Calculated properties

Crystal; System; Theory; Remark; Result; expt.
perovskite SrTiO3 supercell of 4 formula units with 1 Ti replaced by Y and another 1 by Nb; lowest-energy configuration found, zero stress, space group P1, pseudocubic axes with a ≤ b ≤ c; PBEsol; not checked against measurements; "unit-cell dimension a 4.005 Å; lattice constant b 4.016 Å; lattice parameter c 4.022 Å; cell volume divided by the number of formula units 64.68 Å3; average bond angle at anions shared by neighboring octahedra 159.7 degrees; largest departure of a unit-cell angle from 90° 0.1 degrees"; -
GaN in the sodium chloride structure with Zn occupying 12.5% of the cation positions and 4.17% of the N positions left vacant to balance the charge; stress-free, Ga42Zn6N46 SQS supercell, one configuration; r2SCAN+rVV10; not checked against measurements; a-axis length 4.243 Å; -
AuCu3-type Tl3Y; -; PBEsol; -; unit cell dimension a 4.677 Å; a = 4.685 Å (diffraction)
cation-codoped polar orthorhombic Hf0.5Zr0.5O2 containing Lu (6.25% of cation sites) and Ta (6.25% of cation sites); stress-free, Hf14Zr14Lu2Ta2O64 SQS supercell, one configuration; HSE06; not checked against measurements; "a-axis length 5.258 Å; b 5.049 Å; lattice constant c 5.076 Å"; -